1. orthorhombic Al2In2NP3 (Pmm2), +3% uniaxial strain along [010], other dimensions held: HSE lowest optical phonon at the zone centre (negative if imaginary) 73.39 cm⁻¹
2. 3R-niobium disulfide: r2SCAN+D3(BJ)-ATM volume 19.7 Å³ per atom
3. monoclinic Zn4Au4Y2CaSr (C2/m): PET-MAD-S 1.6 (machine-learned potential) shear modulus (Hill average) 23.65 GPa, Young's modulus (Hill average) 62.51 GPa, highest zone-centre vibration of the computed cell 181.2 cm⁻¹, energy of mixing from SrYAu2Zn2 and CaYAu2Zn2 in the P-3m1 structure 6.055 meV/atom, Poisson's ratio (Hill average) 0.322, longitudinal speed of sound in a polycrystal 3.248 km/s
4. zinc-blende mercury selenide (F-43m), +2% biaxial strain in the (110) plane, other dimensions held: PET-OMat-S (machine-learned potential) (remark: without LO-TO splitting) highest zone-center phonon frequency 104 cm⁻¹ [experimental value: unstrained HgSe (F-43m): highest zone-centre phonon = 132 cm⁻¹ (far-infrared reflectivity)]
5. Nb2HfC3 (Immm): PET-MAD-S 1.6 (machine-learned potential) (remark: without LO-TO splitting) highest zone-center phonon frequency 628 cm⁻¹
6. tetragonal Mg4Na2Cs2SbAs3 (I4mm): r2SCAN+rVV10 (remark: doubtful: it includes the strain energy of another functional's geometry) energy of mixing from CsNaMg2Sb2 and CsNaMg2As2 in the P4mm structure -5.886 meV/atom
7. hexagonal Zn2BeSTe2 (P6_3mc), -3% biaxial strain in the (11-20) plane: HSE lowest optical phonon at the zone centre (negative if imaginary) 27.87 cm⁻¹
8. L10 IrTa, +0.5% uniaxial strain along [100]: mBEEF volume 15.3 Å³ per atom [experimental value: unstrained IrTa (Pmma): volume = 15.47 Å³/atom (diffraction)]